[B3LYP] InAlO3 (space group P63/mmc), neutral Al-on-In antisite, 40-atom cell: computed widest band gap in the vicinity of the Fermi level = 4.343 eV, computed HOMO-LUMO gap = 4.343 eV
[rev-vdW-DF2] InBr (space group Cmcm), S substituting for Br, 12.5% S: computed widest band gap in the vicinity of the Fermi level = 0.367 eV, computed HOMO-LUMO gap = 0.000 eV [observed: InBr (Cmcm): band gap = 2.13 eV (an indirect exciton gap, at 2 K, by wavelength-modulated absorption, on a single crystal)]
[LDA] V₂O₅ (space group Pmmn): cell length a = 3.521 Å, b-axis lattice constant = 11.62 Å, c lattice constant = 3.945 Å, ρ = 3.744 g/cm3, average nearest-neighbor distance = 1.685 Å, smallest interatomic separation = 1.587 Å [observed: a = 3.545, b = 11.498, c = 4.345 Å (diffraction, on the paper's own axes), density = 3.357 g/cm³]
[SevenNet-l3i5 (machine-learned potential)] ZnPtAs2 (space group R3m), (11-20) surface, 4.1 Å film: specific surface energy = 0.29 J/m²